Simulation summary

| Formula | Space group | Case | Method | Remark | Result | experimental value |
|---|---|---|---|---|---|---|
| GaBO2S | Ima2 | +3.6% shear deformation between [010] and [001] | HSE06@PBE | - | calculated band gap 2.7 eV | - |
| AuCuSn2 | Pnnm | - | WC | - | volume 21 Å³/atom | - |
| In2AsSb | P4mm | started as P4mm | PBE | doubtful | density of states within about 0.4 eV of the Fermi level 0.368 states/eV per atom | - |
| Ge2Sc2STe4 | R3m | - | rev-vdW-DF2 | - | formation energy -0.7 eV/atom | - |
| B2 TiRu | - | under an applied pressure of 4.5 GPa | PBE | - | volume 14 Å³/atom | TiRu (Pm-3m) at ambient pressure: volume 14.47 Å³/atom (diffraction) |
| WMo7Ir5Pt3 | Pm | - | PBEsol | - | density of states within about 0.4 eV of the Fermi level 0.587 states/eV per atom | - |
| ordered Ge1.5Si1.5N4 | R3 | - | PET-OMat-S (machine-learned potential) | - | shear modulus (Hill average) 121.9 GPa; Young's modulus (Hill average) 307.9 GPa; elastic constant C11 405.5 GPa; elastic constant C12 132.8 GPa; elastic constant C13 108.5 GPa; elastic constant C33 439.9 GPa | - |
| Ag3In3BiSb | Pm | - | PET-MAD-S 1.6 (machine-learned potential) | - | volume 25 Å³/atom | - |
| ordered Ga0.6Al0.4N | I-4m2 | - | HSE06+D3(BJ) | - | calculated smallest direct gap 3.583 eV | Ga0.6Al0.4N (alloy, wurtzite, P63mc): band gap 4.22 eV (film, 295 K, optical transmission) |
| thenardite (Na2SO4) | Fddd | +3% biaxial strain in the (001) plane | PBEsol | - | volume 13 Å³/atom | unstrained Na2SO4 (Fddd): volume 12.67 Å³/atom (diffraction) |
| Zr2TiNiSi4 | Pm | - | PET-OMat-S (machine-learned potential) | without LO-TO splitting | highest zone-center phonon frequency 414 cm-1 | - |
| Zr4CN3 | R-3m | (0001) in-plane biaxial strain of +1.2% | PET-OMat-S (machine-learned potential) | - | volume 13 Å³/atom | - |
| VPtS4 | P2/m | at 0.5 GPa | PBE+D3(BJ) | - | lattice constant a 5.081 Å; lattice constant b 3.399 Å; lattice constant c 5.969 Å; density 6.029 g/cm³; mean distance to the nearest neighbour 2.370 Å; shortest distance from Pt to its first shell of neighbours 2.380 Å | - |
| K2NiF4-type dicalcium silicate | I4/mmm | (110) in-plane biaxial strain of -1% | MACE-MPA-0 (machine-learned potential) | - | energy relative to the unstrained cell 2.688 meV/atom; mean in-plane stress, positive in tension -4.038 GPa | - |
| ordered ZnGe0.5Si0.5N2 | Pc | (100) in-plane biaxial strain of +0.5% | PBE | - | mean electron effective mass 0.24 m_e | - |
| ZnSiN2 (zinc silicon nitride) | P3m1 | - | CHGNet 0.3.0 (machine-learned potential) | - | volume 11 Å³/atom | - |
| Cu2CoSnS4 (copper cobalt tin sulfide) | I-42m | - | r2SCAN | - | net magnetic moment 0.4 μB/atom | - |
| rock-salt bismuth monoselenide | - | under an applied pressure of 3 GPa | rSCAN | - | volume 27 Å³/atom | BiSe (Fm-3m) at ambient pressure: volume 26.87 Å³/atom (diffraction) |
| ordered GaTe0.25Se0.5S0.25 | P3m1 | - | PBE+D3(BJ) | - | volume 25 Å³/atom | - |
| delafossite PdCoO2 | R-3m | (0001) in-plane biaxial strain of -1% | PET-OMAD-S (machine-learned potential) | - | volume 10 Å³/atom | - |
| ordered Sn0.25Si0.25Ge0.5O2 | P-1 | (001) in-plane biaxial strain of -0.5% | BLYP | - | mean electron effective mass 0.22 m_e | - |
| SiC (silicon carbide) | P3m1 | under uniaxial strain of +1% in the [0001] direction | PBEsol | - | hole mass (harmonic mean over directions) 0.615 m_e; energy relative to the unstrained cell 1.729 meV/atom; uniaxial stress, positive in tension 5.324 GPa | SiC (6H, P63mc): hole mass 1 m_e (p-type, Hall measurements) |
| TlFeVF6 | Imma | - | PBE+U | - | lattice constant a 7.308 Å; lattice constant b 7.663 Å; lattice constant c 10.70 Å | - |
| Ga3AlSb3As | Amm2 | +2.4% biaxial strain in the (001) plane | LDA | - | energy relative to the unstrained cell 8.291 meV/atom; mean in-plane stress, positive in tension 1.991 GPa | - |
| Hf3ZrN2 | Amm2 | -1% biaxial strain in the (001) plane | PBE | - | lattice constant a 3.238 Å; lattice constant b 7.488 Å; lattice constant c 7.668 Å; density 11.69 g/cm³; mean distance to the nearest neighbour 2.230 Å; shortest distance from Hf to its first shell of neighbours 2.214 Å | - |
| Y4ZnAs4O | P-43m | - | SevenNet-0 (machine-learned potential) | - | volume 23 Å³/atom | - |
| ZrVRe | Imma | - | PET-OMAD-S (machine-learned potential) | - | lowest optical phonon at the zone centre (negative if imaginary) 133.4 cm⁻¹ | - |
| double perovskite strontium magnesium tungstate | I4/m | under uniaxial strain of -0.8% in the [001] direction | PBE | doubtful | hole mass (harmonic mean over directions) 1.850 m_e | - |
| TaMoSe4 | P-6m2 | - | LDA (VWN) | - | density of states within about 0.2 eV of the Fermi level 0.433 states/eV per atom | - |
| PtSTe | P3m1 | under an applied pressure of 0.5 GPa | PBE+D3(BJ) | - | volume 20 Å³/atom | - |
| ordered SrZr0.5Hf0.5O3 | P4/mmm | - | PBE | - | lattice constant a 4.156 Å; lattice constant c 8.315 Å; density 6.253 g/cm³; mean distance to the nearest neighbour 2.245 Å; shortest distance from Zr to another atom 2.078 Å | - |
| ordered W0.5Mo0.5SiC2 | P3m1 | (0001) in-plane biaxial strain of +1% | PET-OMAD-S (machine-learned potential) | - | energy relative to the unstrained cell 2.647 meV/atom; mean in-plane stress, positive in tension 3.653 GPa | - |